First-principles data

[DFT-r2SCAN] Ba4Ag3In (Pm): theoretical VBM–CBM gap = 0.00 eV
[DFT-HSE06] Cu2MgSiTeSe3 (Pmn2_1): theoretical VBM–CBM gap = 1.79 eV
[DFT-PBEsol] Ta2GaC MAX phase: theoretical VBM–CBM gap = 0.00 eV
[evGW0] GeSeS (P2_1/c): theoretical VBM–CBM gap = 3.61 eV
[HSE06+D3] GaAl3N4 (gallium aluminum nitride) (Pm): theoretical VBM–CBM gap = 5.15 eV [expt.: Al0.75Ga0.25N (alloy, wurtzite, P63mc): band gap = 5.25 eV (film, 300 K, deep-UV photoluminescence)]
[r²SCANh] ScIn3S6 (scandium indium sulfide) (R3): theoretical VBM–CBM gap = 2.49 eV
[DFT-HSE06] GaAlAsP (R3m): theoretical VBM–CBM gap = 2.07 eV
[DFT-HSE06] ZnP (zinc phosphide) (Pbca): theoretical VBM–CBM gap = 1.41 eV
[DD-r²SCANH] CsErW2O8 (cesium erbium tungsten oxide) (C2/c) (remark: 4f levels left out): theoretical VBM–CBM gap = 5.82 eV
[DD-RSH-CAM with spin-orbit coupling] CsBSe3 (P2_1/c): theoretical VBM–CBM gap = 3.56 eV
[rev-vdW-DF2] Bi3Se4 (bismuth selenide) (R-3m): theoretical VBM–CBM gap = 0.00 eV
[DFT-r2SCAN] Pt5Zn2Si (platinum zinc silicide) (Pbam): theoretical VBM–CBM gap = 0.00 eV
[DFT-HSE06] Ba2PBr (R-3m): theoretical VBM–CBM gap = 1.88 eV
[DFT-HSE06] Cd3ZnS4 (cadmium zinc sulfide) (P-43m): theoretical VBM–CBM gap = 2.37 eV
[DFT-HSE06] TiGeTe4 (Cmc2_1): theoretical VBM–CBM gap = 0.65 eV
[DFT-PBEsol] Ta3Nb5 intermetallic (P4/mmm): theoretical VBM–CBM gap = 0.00 eV
[DFT-HSE06] CsPrMnTe3 (cesium praseodymium manganese telluride) (Cmcm) (remark: 4f levels left out): theoretical VBM–CBM gap = 2.11 eV
[GW (G0W0 from r²SCAN)] SrGa2O4 (strontium gallate) (P2_1/c), start: r²SCAN: theoretical VBM–CBM gap = 5.89 eV [expt.: SrGa2O4 (phase not stated): optical gap = 4.7 eV (optical absorption)]
[DD-r²SCANH with spin-orbit coupling] Sr4TiN4 (strontium titanium nitride) (P-1): theoretical VBM–CBM gap = 2.38 eV
[DFT-HSE06] LiGe2N3 (Cmc2_1): theoretical VBM–CBM gap = 4.43 eV [expt.: band gap = 3.9 eV (powder, diffuse reflectance)]
[DFT-HSE06] Na2ZrGeO5 (P2_1/c): theoretical VBM–CBM gap = 5.22 eV
[DFT-HSE06] Bi3GaO6 (bismuth gallium oxide) (Cmc2_1): theoretical VBM–CBM gap = 3.69 eV
[DFT-HSE06] double perovskite lanthanum zinc titanate: theoretical VBM–CBM gap = 2.14 eV [expt.: band gap = 3.9 eV (powder, diffuse reflectance)]
[DFT-HSE06] KLuGe2O6 (C2/c): theoretical VBM–CBM gap = 5.42 eV
[DFT-HSE06] BaTi2O5 (barium dititanate) (Pnma): theoretical VBM–CBM gap = 4.70 eV [expt.: BaTi2O5 (C2): optical gap = 3.4 eV (roughly, at an unstated temperature, from the optical absorption edge, on a single crystal)]
[DFT-HSE06] AgZn2AlSe4 (I-42m): theoretical VBM–CBM gap = 2.22 eV
[r²SCAN+rVV10] MnNiP2 (manganese nickel phosphide) (Pmc2_1): theoretical VBM–CBM gap = 0.00 eV
[DFT-HSE06] perovskite praseodymium scandate (remark: 4f levels left out): theoretical VBM–CBM gap = 6.09 eV [expt.: band gap = 4.74 eV]
[r²SCAN+rVV10] stannite Ag2CdGeSe4 (I-42m): theoretical VBM–CBM gap = 0.28 eV
[DD-r²SCANH with spin-orbit coupling] La12Sb3PO28 (C2/m): theoretical VBM–CBM gap = 5.30 eV
[HSEsol] Mg8Cd7SnTe8Se8 (P1): theoretical VBM–CBM gap = 1.38 eV
[r²SCAN+rVV10] InAlS3 (indium aluminum sulfide) (P6_1): theoretical VBM–CBM gap = 2.86 eV